Within PBE0@PBE, a (010) slab of Zn3CdO4 (space group Cm, #8) (film 6.6 angstroms in thickness) is found to have a computed smallest direct gap of 3.440 eV. Measurements on Zn3CdO4 (alloy, P63mc) find a band gap of 2.46 eV (film, near-band-edge luminescence). Within GGA-PBE, Be4Se3S (space group P-43m, #215) is found to have a highest zone-centre vibration of the computed cell of 612.6 cm⁻¹ and an energy of mixing from BeSe and BeS in the F-43m structure of 11.37 meV/atom.